Simulation summary

| Formula | Space group | Case | Theory | Volume [Å³ per atom] | lab value |
|---|---|---|---|---|---|
| C2 Si1 Ti1 | P3m1 | -3% [0001] uniaxial strain | MACE-MPA-0 (machine-learned potential) | 12 | - |
| Ge2 Ni1 Pd1 | P2_1/m | under biaxial strain of +0.5% in the (001) plane | PBE | 15 | - |
| Nb6CP5 | P2/m | at 3 GPa | CHGNet 0.3.0 (machine-learned potential) | 15 | - |
| B1 Nb1 Re1 | Fmmm | - | WC | 12 | - |
| C6 Ta4 Ti1 W1 | C2/m | - | PET-MAD-S 1.6 (machine-learned potential) | 11 | - |
| Cr2Nb2C3 | I4/mmm | - | PET-OMat-S (machine-learned potential) | 11 | - |
| A15 vanadium-gallium | - | - | SevenNet-0 (machine-learned potential) | 14 | - |
| Hf1 O8 Ta1 Ti2 | Cmmm | - | PBEsol | 11 | - |
| Cu1 O4 Sn3 | P4mm | - | PBE+D3(BJ) | 17 | - |
| Sc2GeHfO6 | R-3 | at 3 GPa | PBEsol | 13 | - |
| B1 F4 In1 Se1 | F-43m | - | r2SCAN | 13 | - |
| Al1 Ga1 In1 P3 | Cm | -1.5% [010] uniaxial strain | r2SCAN | 22 | - |
| Ge1 Si5 | Pmma | external pressure of 4.5 GPa | Tersoff (force field) | 20 | - |
| MgZnSeTe | Pmm2 | +1% biaxial strain in the (001) plane | PET-OMat-S (machine-learned potential) | 29 | - |
| Cr1 Mn1 O4 | Cmmm | - | PBE | 10 | Cr1 Mn1 O4 (Cmcm): volume = 12.84 Å³/atom (298 K, diffraction) |
| Be3 Cd1 S1 Se3 | R3m | - | WC | 19 | - |
| Al1 F1 Pb1 S2 | P4/mmm | - | LDA | 17 | - |
| Ta2Cl | C2/m | - | PET-MAD-S 1.6 (machine-learned potential) | 17 | - |
| TlI-type silver(I) chloride | - | - | MACE-MPA-0+D3(BJ) (machine-learned potential) | 20 | AgCl (Fm-3m): volume = 21.33 Å³/atom (diffraction) |
| Zn2STe | P3m1 | - | Stillinger-Weber (force field) | 24 | - |
| Fe2 Mn1 | C2/m | under biaxial strain of +1.5% in the (001) plane | PET-OMat-S (machine-learned potential) | 11 | - |
| Sn3Ge5 | Pm | - | MACE-MPA-0+D3(BJ) (machine-learned potential) | 27 | - |
| spinel zinc thiochromite | Fd-3m | under biaxial strain of -1.6% in the (001) plane | PBE | 18 | unstrained ZnCr2S4 (Fd-3m): volume = 17.78 Å³/atom (diffraction) |
| ZrNiSi2 | Pmn21 | - | MACE-MPA-0 (machine-learned potential) | 14 | - |
| Al2 O6 Sr1 Zr1 | P4/mmm | external pressure of 6 GPa | SevenNet-0 (machine-learned potential) | 10 | - |
| ordered Ge0.75Si0.25 | P3m1 | +2.4% [11-20] uniaxial strain | Tersoff (force field) | 22 | - |
| HfO2 | Pca21 | - | PBEsol | 11 | HfO2 (P21/c): volume = 11.53 Å³/atom (diffraction) |
| YNbMo4 | F-43m | - | PBEsol | 18 | - |
| AlTaSe4 | P-6m2 | at 0.5 GPa | PBE+D3(BJ) | 21 | - |
| hexagonal rhenium diboride | - | external pressure of 4 GPa | r2SCAN | 9 | ReB2 (P63/mmc) at ambient pressure: volume = 9.08 Å³/atom (diffraction) |
| VN | P63/mmc | - | PBE | 9 | VN (Fm-3m): volume = 8.82 Å³/atom (293 K, diffraction) |
| B1 indium(III) nitride | - | - | CHGNet 0.3.0 (machine-learned potential) | 13 | InN (P63mc): volume = 15.39 Å³/atom (diffraction) |